Cs4Ge2Cl4IBr3 (space group Amm2) / r²SCAN (remark: doubtful: the k-mesh, or the interpolation on it, may be too coarse) / strong-absorption onset (α = 10 μm⁻¹) 2.126 eV / spectral reflectance at 589 nm 20.85 % / RI at 589 nm 2.608 / extinction coefficient at 589 nm 0.403
Sr2AuGa (space group No. 38) / r²SCAN / volumetric mass density 6.003 g/cm³ / avg. NN distance r_NN 2.935 Å / length of lattice vector a 4.603 Å / unit-cell edge length b 4.775 Å / unit-cell parameter c 11.12 Å / ⟨d⟩ from the Ga site to its 2 NNs 2.609 Å
La2NiCdO6 (space group No. 148), R-3 site ordering, fraction of unlike pairs = 50% / PET-MAD-S 1.6+D3(BJ) (machine-learned potential) / energy difference ΔE with respect to the R-3 arrangement having 57% dissimilar-atom pairs 79.69 meV per atom
B6PBi3Sb2 (space group No. 156), +1.6% uniaxial strain parallel to [1-100] / PBEsol / atomic volume 18.2 A^3/atom
FeNi3 (space group No. 123) / PET-OMat-S (machine-learned potential) (remark: not the ground state) / atomic volume 11.0 A^3/atom; vs measured: FeNi3 (Pm-3m): volume 11.14 Å³/atom (diffraction)
CrHgO2 (space group No. 166), in the CrZnO2 lattice / r²SCAN / magnetization M 0.61 μ_B/atom
Pb5Si4C3 (space group No. 6), under an applied pressure of 1 GPa / r²SCAN / atomic volume 22.7 A^3/atom
NpIr2Ge2 (space group No. 139) / PBEsol / ΔH_f -0.34 eV per atom
Pt2Al (space group No. 62), -1.2% biaxial strain parallel to (010) / PET-MAD-S 1.6 (machine-learned potential) / atomic volume 14.5 A^3/atom
MgPb2Sn2Te5 (space group No. 160) / PBEsol / atomic volume 31.0 A^3/atom
CuCoAl (space group No. 189), in the TiCoAl lattice / rMS-RPBEl / N(E) within ~0.2 eV of E_F 0.527 states/eV per atom / near-E_F spin polarization -23.24 % / largest atomic spin magnetic moment 1.398 μ_B
CoAgCu5 (space group No. 160) / SevenNet-0 (machine-learned potential) / lowest Γ-point phonon frequency excluding acoustic modes (imaginary reported as negative) 40.01 1/cm